First-principles data

Within DFT (PBEsol), CdZrF6 (Cmme) (on the lattice of PbZrF6) is found to have a photon energy at which the absorption coefficient reaches 10 μm⁻¹ of 4.816 eV, a 589 nm reflectivity of 6.743 %, an index of refraction at 589 nm of 1.702, an imaginary refractive index (589 nm) of 0.000, an index of refraction at 193 nm of 2.006 and an imaginary refractive index (193 nm) of 0.172.
Within PET-OMat-S (machine-learned potential), Bi2CN2O2 (P-3m1) (biaxially strained by -1.2% in the (10-10) plane) is found to have an atomic volume of 15.8 Å³ per atom.
HfSeS4 (P2/m) was studied in PET-OMAD-S+D3(BJ) (machine-learned potential), where its atomic volume equals 20.0 Å³ per atom.
Within OFR2, Gd6TaO12 (R-3) is found to have a calculated band-gap energy of 0.00 eV.
Ta3NbW2Co2 (Pmm2) (lattice fixed to that of Ta3NbW2Ru2) was studied in r2SCAN meta-GGA, where its electronic density of states near the Fermi level (within about 0.2 eV) equals 0.716 states/eV per atom, its DOS spin polarization near E_F equals 45.37 % and its largest local magnetic moment (spin contribution) equals 1.625 μB.
Within DFT (PBEsol), GdCu2Al3 (P6/mmm) is found to have a formation energy per atom of -0.45 eV/atom.
Within DFT (PBEsol), Pb2MgGeS4 (Pmm2) is found to have a formation energy per atom of -0.66 eV/atom.
Within r²SCAN+D3(BJ), Cs3H2F (P-3m1) is found to have an atomic volume of 29.7 Å³ per atom.
Within DFT-LDA, ScSiSe3 (P-31m) is found to have an atomic volume of 22.9 Å³ per atom.
Within r2SCAN meta-GGA, Ag2MgC2O6 (R-3) (lattice fixed to that of Na2MgC2O6) (remark: doubtful) is found to have a direction-averaged hole mass m_h (harmonic mean) of 3.251 m₀.
Within DFT (PBEsol), Sc8ZrN6 (R-3) (under an applied pressure of 4.5 GPa) is found to have an electronic density of states near the Fermi level (within about 0.4 eV) of 0.348 states/eV per atom.
NbMnRuGa (F-43m) (-4.5% biaxial (001) strain at constant perpendicular cell length) was studied in DFT (PBEsol), where its electronic density of states near the Fermi level (within about 0.2 eV) equals 0.854 states/eV per atom, its avg. Fermi velocity v_F equals 2.428 10⁵ m/s, its DOS spin polarization near E_F equals -65.27 %, its largest local magnetic moment (spin contribution) equals 0.772 μB, its MAE (positive for easy axis) equals -0.003 meV atom⁻¹ and its magneto-crystalline anisotropy energy (MAE) per volume (positive values favour an easy axis) equals -0.041 MJ/m³.
Within rVV10, C20H46N2O2Zn2 (P-1) (remark: doubtful: the cell isn't fully relaxed) is found to have a conduction-band effective mass of 1.20 m₀.
Within DFT (PBEsol), LaCuO3 (R-3c) (biaxially strained by +1% in the (0001) plane) is found to have an atomic volume of 11.4 Å³ per atom. Measurements on unstrained LaCuO3 (R-3c) find a volume of 11.54 Å³/atom (diffraction).
Within r2SCAN meta-GGA, rock-salt mercuric selenide (under an applied pressure of 3 GPa) is found to have an a-axis length of 5.672 Å, a ρ of 10.17 g/cm^3, a mean NN distance of 2.836 Å, a shortest Se–neighbor distance in the first coordination shell of 2.836 Å, a maximum first-shell bond length around selenium of 2.836 Å and a volume change of -3.989 %. Experimentally, HgSe (tiemannite, F-43m) at ambient pressure has a density of 8.26 g/cm³ (given as specific gravity of mineral).
Within rVV10, C3H3BrN2O3 (P2_1/m) is found to have an atomic volume of 11.7 Å³ per atom.